Calculated properties

Task: estimate the DFT (LDA) result for CaAg2In (Fm-3m) (at 4.5 GPa).
Answer: mean atomic volume 18.9 Å³ per atom

Q: What does DFT-PBEsol give for Ru<sub>3</sub>InSiGe (I4/mmm, tetragonal)?
A: The mean atomic volume is 14.0 Å³ per atom.

Task: estimate the MACE-MPA-0 (machine-learned potential) result for Ru<sub>3</sub>Co<sub>2</sub>Al<sub>5</sub> (P2/m, monoclinic).
Answer: mean atomic volume 12.9 Å³ per atom

Q: What does r²SCAN+rVV10 give for YSc<sub>2</sub>GaN<sub>4</sub> (Pmm2, orthorhombic)?
A: The mean atomic volume is 14.4 Å³ per atom.

Task: estimate the DFT-HSE06 result for ordered CuInS<sub>1.5</sub>Te<sub>0.5</sub> (C2, monoclinic).
Answer: mean atomic volume 23.6 Å³ per atom

Q: What does DFT-PBEsol give for MoRu<sub>3</sub>Al<sub>2</sub> (Cmmm, orthorhombic)?
A: The mean atomic volume is 13.7 Å³ per atom.

Q: What does DFT (LDA) give for Hf2RuRh (Fm-3m)?
A: The mean atomic volume is 16.2 Å³ per atom.

Task: estimate the MS0 result for stannite Ag<sub>2</sub>CdGeSe<sub>4</sub>.
Answer: mean atomic volume 26.4 Å³ per atom

Task: estimate the PBE0 result for KTlPbI<sub>4</sub> (Cm, monoclinic).
Answer: mean atomic volume 45.0 Å³ per atom

Q: What does DFT-PBEsol give for PbZn<sub>4</sub>S<sub>3</sub>Se<sub>2</sub> (C2/m, monoclinic)?
A: The mean atomic volume is 19.1 Å³ per atom.

Q: What does MACE-MPA-0 (machine-learned potential) give for KLaTi<sub>2</sub>O<sub>6</sub> (C2/m, monoclinic) (under uniaxial strain of -2% in the [010] direction)?
A: The mean atomic volume is 17.1 Å³ per atom.

Q: What does PET-OMAD-S (machine-learned potential) give for ordered In<sub>0.25</sub>Ga<sub>0.5</sub>Al<sub>0.25</sub>Sb (Cm, monoclinic)?
A: The mean atomic volume is 30.1 Å³ per atom.

Task: estimate the r²SCAN+rVV10 result for SnGeO2 (P4mm).
Answer: mean atomic volume 15.3 Å³ per atom

Q: What does r²SCAN+SOC give for Cu2SnS3 (Imm2) (at 3 GPa)?
A: The mean atomic volume is 19.3 Å³ per atom.
In the lab, Cu2SnS3 (Cc) at ambient pressure shows a volume of 20.06 Å³/atom (293 K, diffraction).

Q: What does WC give for MoRh<sub>2</sub>Zn (I4/mmm, tetragonal)?
A: The mean atomic volume is 13.9 Å³ per atom.

Task: estimate the PET-OMat-S (machine-learned potential) result for Zr2WMo (P4mm).
Answer: mean atomic volume 19.2 Å³ per atom